Task: estimate the SCAN result for hcp Ag in P6₃/mmc, #194 (relaxed from hcp).
Answer: electronic density of states near the Fermi level (within about 0.2 eV) 0.271 states/eV per atom

Task: estimate the DFT (PBE) result for trigonal PbSi₅ in P3m1, #156 ([0001] axis strained uniaxially by +2.4%).
Answer: electronic density of states near the Fermi level (within about 0.2 eV) 0.181 states/eV per atom

Q: What does LDA (VWN) give for orthorhombic FeCoPtNi in Pmmm, #47?
A: The electronic density of states near the Fermi level (within about 0.2 eV) is 0.791 states/eV per atom, the ⟨v_F⟩ is 3.500 10⁵ m/s, the spin polarization near the Fermi level is -33.38 % and the maximum site-projected spin moment is 2.788 μB.

Task: estimate the r2SCAN meta-GGA result for Co3PdMn2 in P3m1 (+6.75% shear strain between [0001] and [11-20]).
Answer: electronic density of states near the Fermi level (within about 0.2 eV) 0.882 states/eV per atom, spin polarization near the Fermi level -24.24 % and maximum site-projected spin moment 2.267 μB

Task: estimate the DFT (PBE) result for orthorhombic ordered Ta₀.₇₅Nb₀.₂₅C in Cmmm, #65 ([001] axis strained uniaxially by -1.5%).
Answer: electronic density of states near the Fermi level (within about 0.2 eV) 0.327 states/eV per atom and uniaxial tensile stress (negative in compression) -7.972 GPa

Q: What does DFT (PBE) give for gamma′-Co₄N?
A: The electronic density of states near the Fermi level (within about 0.2 eV) is 1.331 states/eV per atom, the spin polarization near the Fermi level is -81.00 % and the maximum site-projected spin moment is 1.945 μB.
Experimentally, Co4N (Pm-3m) has an ordered moment of 1.48 μB (film, for Co, 300 K, XMCD).

Task: estimate the DFT (PBEsol) result for monoclinic ordered Sn₀.₅Ge₀.₄Si₀.₁ in Cm, #8 ([010] axis strained uniaxially by +1%).
Answer: electronic density of states near the Fermi level (within about 0.2 eV) 0.074 states/eV per atom, energy difference ΔE with respect to the unstrained lattice 0.573 meV/atom and uniaxial tensile stress (negative in compression) 0.726 GPa

Q: What does DFT-LDA give for calcite-type FeBO₃ ([0001] axis strained uniaxially by +1.6%) (remark: not the ground state)?
A: The electronic density of states near the Fermi level (within about 0.2 eV) is 0.384 states/eV per atom, the spin polarization near the Fermi level is -29.39 % and the maximum site-projected spin moment is 4.181 μB.
Experimentally, unstrained FeBO3 (R-3c) has an ordered moment of 4.7 μB (for Fe, at 77 K).

Q: What does DFT (PBEsol) give for Sn3Ge5 in Pm (+0.5% biaxial strain in the (001) plane)?
A: The electronic density of states near the Fermi level (within about 0.2 eV) is 0.122 states/eV per atom, the energy difference ΔE with respect to the unstrained lattice is 0.360 meV/atom and the average in-plane stress (tensile positive) is 0.538 GPa.

Q: What does PBE+D3 give for cubic LiMg₂Zn in Fm3̄m, #225?
A: The electronic density of states near the Fermi level (within about 0.2 eV) is 0.256 states/eV per atom and the ⟨v_F⟩ is 10.84 10⁵ m/s.

Task: estimate the LDA (VWN) result for trigonal Hf₂VSe₆ in P3̄m1, #164 (remark: doubtful).
Answer: electronic density of states near the Fermi level (within about 0.2 eV) 0.526 states/eV per atom

Task: estimate the WC result for tetragonal Hf₂ZrCN₂ in I4/mmm, #139 (biaxially strained by -0.8% in the (001) plane).
Answer: electronic density of states near the Fermi level (within about 0.2 eV) 0.246 states/eV per atom

Q: What does DFT (PBEsol) give for tetragonal FeMn₃Zn₄ in P4/mmm, #123 (biaxially strained by +3% in the (001) plane)?
A: The electronic density of states near the Fermi level (within about 0.2 eV) is 0.601 states/eV per atom, the spin polarization near the Fermi level is -41.19 %, the maximum site-projected spin moment is 2.778 μB, the energy difference ΔE with respect to the unstrained lattice is 6.593 meV/atom and the average in-plane stress (tensile positive) is 2.851 GPa.

Q: What does r2SCAN+rVV10 give for trigonal HgSiBi₂ in P3m1, #156?
A: The electronic density of states near the Fermi level (within about 0.2 eV) is 0.476 states/eV per atom and the ⟨v_F⟩ is 4.707 10⁵ m/s.

Task: estimate the DFT (PBE) result for RbLaIrO4 in I4mm.
Answer: electronic density of states near the Fermi level (within about 0.2 eV) 0.589 states/eV per atom

Q: What does DFT (PBE) give for WP in P-6m2?
A: The electronic density of states near the Fermi level (within about 0.2 eV) is 0.399 states/eV per atom and the ⟨v_F⟩ is 6.578 10⁵ m/s.

Task: estimate the DFT-LDA result for trigonal VMoSe₃Te in P3m1, #156.
Answer: electronic density of states near the Fermi level (within about 0.2 eV) 0.462 states/eV per atom, spin polarization near the Fermi level -26.95 % and maximum site-projected spin moment 0.573 μB

Task: estimate the r2SCAN meta-GGA result for cubic ZrNbF₆ in Fm3̄m, #225 (in the unit cell of ZrVF₆).
Answer: electronic density of states near the Fermi level (within about 0.2 eV) 0.973 states/eV per atom

Task: estimate the DFT (PBEsol) result for hexagonal TaWCo₆ in P6̄m2, #187 (+1.5% biaxial strain parallel to (112̄0), zero out-of-plane strain).
Answer: electronic density of states near the Fermi level (within about 0.2 eV) 0.992 states/eV per atom, energy difference ΔE with respect to the unstrained lattice 10.82 meV/atom and average in-plane stress (tensile positive) 9.707 GPa

Q: What does PBE+D3(BJ) give for cubic AgZn in Pm3̄m, #221 (in the unit cell of AgCd)?
A: The electronic density of states near the Fermi level (within about 0.2 eV) is 0.271 states/eV per atom and the ⟨v_F⟩ is 13.80 10⁵ m/s.

Task: estimate the BLYP result for trigonal Na₂VF₆ in P3̄m1, #164.
Answer: electronic density of states near the Fermi level (within about 0.2 eV) 0.678 states/eV per atom, spin polarization near the Fermi level 100 % and maximum site-projected spin moment 0.786 μB

Q: What does r2SCAN meta-GGA give for orthorhombic ordered Sn₀.₅Ge₀.₂₅Si₀.₂₅ in Pmm2, #25 (biaxially strained by +0.75% in the (100) plane)?
A: The electronic density of states near the Fermi level (within about 0.2 eV) is 0.038 states/eV per atom, the energy difference ΔE with respect to the unstrained lattice is 1.166 meV/atom and the average in-plane stress (tensile positive) is 0.951 GPa.

Task: estimate the PW91 result for rhombohedral ZrMoCN in R3m, #160.
Answer: electronic density of states near the Fermi level (within about 0.2 eV) 0.387 states/eV per atom and ⟨v_F⟩ 4.799 10⁵ m/s

Task: estimate the TPSS result for cubic Cs₂NaCoF₆ in Fm3̄m, #225.
Answer: electronic density of states near the Fermi level (within about 0.2 eV) 0.757 states/eV per atom, spin polarization near the Fermi level -100 % and maximum site-projected spin moment 3.102 μB

Task: estimate the MS2 result for monoclinic AgBiPCl in Pm, #6 (at p = 1.5 GPa).
Answer: electronic density of states near the Fermi level (within about 0.2 eV) 0.201 states/eV per atom

Task: estimate the PBE+SOC result for orthorhombic Pt₃Ag in Cmmm, #65.
Answer: electronic density of states near the Fermi level (within about 0.2 eV) 0.880 states/eV per atom

Task: estimate the DFT (PBEsol) result for tetragonal MoAs in I4₁md, #109 (in the unit cell of NbAs).
Answer: electronic density of states near the Fermi level (within about 0.2 eV) 0.775 states/eV per atom, ⟨v_F⟩ 3.245 10⁵ m/s, G_H 75.36 GPa, modulus of elasticity (Hill average) 191.9 GPa, elastic stiffness c11 232.7 GPa and elastic stiffness c12 111.4 GPa

Task: estimate the DFT (PBE) result for orthorhombic Hf₂CN in Pmmn, #59.
Answer: electronic density of states near the Fermi level (within about 0.2 eV) 0.193 states/eV per atom

Task: estimate the LDA (VWN) result for tetragonal Sc₄YN₅ in I4/mmm, #139.
Answer: electronic density of states near the Fermi level (within about 0.2 eV) 0.030 states/eV per atom

Q: What does DFT (PBEsol) give for rhombohedral MnCo₃PbSn₃ in R3, #146?
A: The electronic density of states near the Fermi level (within about 0.2 eV) is 0.831 states/eV per atom, the spin polarization near the Fermi level is -49.72 % and the maximum site-projected spin moment is 2.478 μB.

Q: What does DFT-LDA give for Al?
A: The electronic density of states near the Fermi level (within about 0.2 eV) is 0.379 states/eV per atom, the ⟨v_F⟩ is 15.00 10⁵ m/s, the G_H is 34.89 GPa, the modulus of elasticity (Hill average) is 91.99 GPa, the elastic stiffness c11 is 124.5 GPa and the elastic stiffness c12 is 64.32 GPa.
In experiments on it, the shear modulus is 26.2 GPa (fcc, 99.996 mass% purity), the Young's modulus is 69 GPa (293 K), the C11 is 108 GPa (fcc) and the C12 is 62 GPa (fcc).

Task: estimate the DFT (PBEsol) result for tetragonal CaCoNiAs₂ in I4̄m2, #119.
Answer: electronic density of states near the Fermi level (within about 0.2 eV) 0.774 states/eV per atom, spin polarization near the Fermi level -33.37 % and maximum site-projected spin moment 0.640 μB